| Compound | Symmetry | Functional | Result | expt. |
|---|---|---|---|---|
| CaTa4O11 | P6322 | GW (G0W0 from r2SCAN) | theoretical band gap Eg 5.47 eV | band gap 4.5 eV (optical transmission) |
| Ba3Zn4Ga2 | C2/m, #12 | r2SCAN | elastic constant C46 -6.5 GPa | - |
| CuAuAl | I4mm | r2SCAN | electric field gradient Vzz at Cu -3.13 ×10²¹ V/m²; Cu-site field-gradient asymmetry parameter 0.00; magnitude of CQ(Cu) 16.7 MHz; highest Cu NQR frequency 8.33 MHz; electric field gradient Vzz at Al -0.76 ×10²¹ V/m²; Al-site field-gradient asymmetry parameter 0.00 | - |
| BaCaPd4In2 | P-6m2, #187 | r2SCAN | unscreened Drude plasma energy 5.16 eV; minimum unscreened ħω_p over polarizations 3.27 eV; lowest plasmon excitation energy 9.19 eV; localised surface plasmon Q factor (−ε1/ε2) for 633 nm light 0.37; αs (opaque sample) 36 %; visible light transmission (VLT) through a 10 nm film 44 % | - |
| PaPuP2 | R-3m, #166 | r2SCAN | bandgap calculated with spin–orbit coupling (SOC) 0.00 eV | - |
| Cs2CaPaS4 | P2/m | r2SCAN+rVV10 | magnitude of the Pa spin magnetic moment with spin-orbit coupling 0.84 Bohr magnetons | - |
| CsRbLi4As2 | Pmm2, #25 | r2SCAN+rVV10 shifted to the HSE06 gap | zero-frequency electronic refractive index 2.40; clamped-ion dielectric permittivity ε(∞) 5.74; refractive index n (λ = 589 nm) 2.82; static electronic birefringence 0.106; birefringence (λ = 589 nm) 0.401; optical absorption edge at 1 μm⁻¹ (direct transitions only) 1.86 eV | - |
| BaPd2SnBi | P21/m | r2SCAN+rVV10 | g(EF) 0.41 per eV per atom | - |
| Cu3SnSe3S | Cm, #8 | r2SCAN | V/N 21.5 Å³/atom | - |
| Mg2InTaO6 | R3, #146 | r2SCAN shifted to the HSE06 gap | RI at 589 nm (polarization ⊥ c) 1.98; c-axis refractive index at 589 nm 1.94 | - |
| Eu3Au2 | R-3, #148 | r2SCAN | net spin moment 4.45 μB per atom | - |
| Ba4AgCuO6 | Cmcm, #63 | r2SCAN | V/N 17.7 Å³/atom | - |
| CaLaCoFeO6 | Pc, #7 | r2SCAN+U | average partial charge on calcium by Bader partitioning 1.61 e; average partial charge on lanthanum by Bader partitioning 2.17 e; average partial charge on cobalt by Bader partitioning 1.66 e; average partial charge on iron by Bader partitioning 1.92 e; average partial charge on oxygen by Bader partitioning -1.23 e | - |
| La2CoPt3Ge4 | P-4m2 | r2SCAN | formation energy -0.93 eV per atom | - |
| Tb2Au5F21 | P-1, #2 | r2SCAN | formation energy -2.14 eV per atom | - |
| MgCoFe4O8 | R3m, #160 | r2SCAN+U | n(Co 3d) per atom summed over filled states 7.2; occupied Co 3d band centre relative to the VBM -2.79 eV; n(Fe 3d) per atom summed over filled states 5.7; occupied Fe 3d band centre relative to the VBM -6.42 eV; n(O 2p) per atom summed over filled states 5.2; occupied O 2p band centre relative to the VBM -3.72 eV | - |